DFT results

| Crystal | Symmetry | System | Theory | Remark | Result | experiment |
|---|---|---|---|---|---|---|
| Hg2Se3Zn | I-4m2 | - | PBEsol | - | ρ 7.304 g/cc; average nearest-neighbor distance 2.559 Å; cell length a 4.205 Å; c-axis length 18.09 Å; average Se-site bond length (4 nearest neighbors) 2.590 Å | - |
| In2N3Y | P-3m1 | - | PBE | - | ρ 7.337 g/cc; average nearest-neighbor distance 2.386 Å; cell length a 3.407 Å; c-axis length 8.116 Å; average In-site bond length (6 nearest neighbors) 2.385 Å | - |
| AgBr6Li2Sb | Fm-3m | - | r²SCAN | - | ρ 3.542 g/cc; average nearest-neighbor distance 2.991 Å; cell length a 11.07 Å; average Li-site bond length (12 nearest neighbors) 3.913 Å | - |
| half-Heusler CuMgSb | - | - | PBEsol | - | ρ 5.938 g/cc; average nearest-neighbor distance 2.670 Å; cell length a 6.167 Å; average Sb-site bond length (4 nearest neighbors) 2.670 Å | a = 6.15 Å |
| ordered TiSn0.5Ge0.5O4 | Cmm2 | - | PBEsol | - | ρ 5.421 g/cc; average nearest-neighbor distance 1.932 Å; cell length a 6.480 Å; b 6.501 Å; c-axis length 6.036 Å; average Ti-site bond length (6 nearest neighbors) 1.962 Å | - |
| CaNi2Si2 | I4/mmm | - | PBE | - | ρ 4.584 g/cc; average nearest-neighbor distance 2.469 Å; cell length a 4.004 Å; c-axis length 9.654 Å; average Ca-site bond length (16 nearest neighbors) 3.117 Å | a = 3.987, c = 9.672 Å (diffraction) |
| N2VZr | P4/mmm | - | PBE | not the ground state | ρ 6.536 g/cc; average nearest-neighbor distance 2.210 Å; cell length a 3.126 Å; c-axis length 4.424 Å; average V-site bond length (6 nearest neighbors) 2.211 Å | - |
| ordered Ir2Ge0.5Si0.5 | R-3m | - | PBEsol | - | ρ 15.89 g/cc; average nearest-neighbor distance 2.428 Å; cell length a 3.998 Å; c-axis length 19.70 Å; average Ir-site bond length (10 nearest neighbors) 2.681 Å | - |
| Cd3N | P6322 | - | PBE | doubtful | ρ 7.670 g/cc | - |
| Ge2NiZn | P-3m1 | - | PBEsol | - | ρ 7.231 g/cc; average nearest-neighbor distance 2.411 Å; cell length a 3.827 Å; c-axis length 4.877 Å; average Ge-site bond length (6 nearest neighbors) 2.535 Å | - |
| B3CoNi2 | C2/m | - | r²SCAN | - | ρ 7.403 g/cc; average nearest-neighbor distance 1.927 Å; cell length a 7.241 Å; b 2.902 Å; c-axis length 8.912 Å; conventional-cell β 90.14 degrees | - |
| ordered Sn0.5Si0.5C | P-3m1 | - | rev-vdW-DF2 | - | ρ 5.170 g/cc; average nearest-neighbor distance 2.011 Å; cell length a 3.494 Å; c-axis length 10.38 Å; average Sn-site bond length (3 nearest neighbors) 2.018 Å | - |
| ordered ZnS0.6Se0.4 | R3m | - | PBEsol | - | ρ 4.711 g/cc; average nearest-neighbor distance 2.350 Å; cell length a 3.868 Å; c-axis length 47.41 Å; average Zn-site bond length (4 nearest neighbors) 2.370 Å | - |
| BaCu2IP | I4mm | - | PBE | - | ρ 5.493 g/cc; average nearest-neighbor distance 2.686 Å; cell length a 4.154 Å; c-axis length 14.80 Å; average I-site bond length (9 nearest neighbors) 3.526 Å | - |
| AsH6Na3O7 | R3 | - | PBE | - | ρ 2.599 g/cc; average nearest-neighbor distance 1.451 Å; cell length a 8.598 Å; c-axis length 7.842 Å; average As-site bond length (4 nearest neighbors) 1.734 Å | - |
| cubic BaCrO3 | - | - | PBEsol | not the ground state | ρ 6.709 g/cc; average nearest-neighbor distance 2.105 Å; cell length a 3.887 Å; average Cr-site bond length (6 nearest neighbors) 1.944 Å | - |
| CdO4Pb3 | P4mm | - | PBE+D3(BJ) | - | ρ 8.703 g/cc; average nearest-neighbor distance 2.309 Å; cell length a 4.166 Å; c-axis length 8.773 Å; average Pb-site bond length (4 nearest neighbors) 2.371 Å | - |
| GdRu3 | Pm-3m | - | PBEsol | - | ρ 12.02 g/cc; average nearest-neighbor distance 2.823 Å; cell length a 3.992 Å; average Ru-site bond length (12 nearest neighbors) 2.823 Å | - |
| PbCaTi2O6 | Pmm2 | - | PBEsol | - | ρ 5.772 g/cc; average nearest-neighbor distance 1.964 Å; cell length a 3.758 Å; b 7.595 Å; average Pb-site bond length (12 nearest neighbors) 2.894 Å | - |
| CaLiSn2 | F-43m | - | PBEsol | - | ρ 4.657 g/cc; average nearest-neighbor distance 3.205 Å; cell length a 7.403 Å; average Sn-site bond length (8 nearest neighbors) 3.205 Å | - |
| WPBr | P-6m2 | - | PBE+D3(BJ) | - | ρ 9.187 g/cc; average nearest-neighbor distance 2.546 Å; cell length a 3.164 Å; c-axis length 12.29 Å; average Br-site bond length (3 nearest neighbors) 2.646 Å | - |
| Br3Li6N | Fm-3m | - | PBE | - | ρ 2.684 g/cc; average nearest-neighbor distance 2.233 Å; cell length a 9.007 Å; d_min(Li–any atom) 1.904 Å | a = 8.928 Å (powder X-ray diffraction) |
| rocksalt hafnium(III) nitride | Fm-3m | -0.5% biaxial strain in the (001) plane | PBEsol | - | ρ 14.24 g/cc; average nearest-neighbor distance 2.234 Å; minimum distance from N to its nearest neighbors 2.234 Å; longest N–X distance (X = first-shell neighbor) 2.249 Å; ε_zz (z normal to the (001) plane) 0.168 % | unstrained HfN (Fm-3m): density 14 g/cm³ |
| ordered Cd0.75Zn0.25 | Pm-3m | - | PBEsol | - | ρ 8.714 g/cc; average nearest-neighbor distance 3.005 Å; cell length a 4.249 Å; average Cd-site bond length (12 nearest neighbors) 3.005 Å | - |
| ordered In0.5Ga0.25Al0.25N | P-4m2 | - | r²SCAN | - | ρ 6.058 g/cc; average nearest-neighbor distance 1.997 Å; cell length a 3.319 Å; c-axis length 9.516 Å; average N-site bond length (4 nearest neighbors) 2.046 Å | - |
| NbO6RuSr2 | P4/mcc | - | PBEsol | - | ρ 6.230 g/cc; average nearest-neighbor distance 2.104 Å; cell length a 5.582 Å; c-axis length 7.958 Å | - |
| hexagonal gadolinium sesquioxide | - | - | PBE | - | ρ 8.321 g/cc; average nearest-neighbor distance 2.326 Å; cell length a 3.744 Å; c-axis length 5.960 Å; average Gd-site bond length (7 nearest neighbors) 2.426 Å | Gd2O3 (Ia-3): density 7.61 g/cm³ |
| MoSi4V | Cmmm | - | PBEsol | - | ρ 5.551 g/cc; average nearest-neighbor distance 2.561 Å; cell length a 4.466 Å; b 7.789 Å; c-axis length 4.459 Å; average V-site bond length (10 nearest neighbors) 2.579 Å | - |
| HfS | Fm-3m | - | PBE | - | ρ 10.19 g/cc; average nearest-neighbor distance 2.579 Å; cell length a 5.158 Å; d_min(Hf–any atom) 2.579 Å | - |
| CaO2RuSe | P4/mmm | - | PBE | - | ρ 5.146 g/cc; average nearest-neighbor distance 2.259 Å; cell length a 3.914 Å; c-axis length 5.311 Å; average Se-site bond length (6 nearest neighbors) 2.730 Å | - |
| C2TaZr | P4/nmm | - | PBEsol | - | ρ 10.44 g/cc; average nearest-neighbor distance 2.217 Å; cell length a 3.219 Å; c-axis length 9.099 Å; average Ta-site bond length (6 nearest neighbors) 2.253 Å | - |
| ordered Mg0.25Zn0.75Se | R-3m | - | PBE | - | ρ 5.637 g/cc; average nearest-neighbor distance 2.693 Å; cell length a 3.821 Å; c-axis length 37.49 Å; average Se-site bond length (6 nearest neighbors) 2.703 Å | - |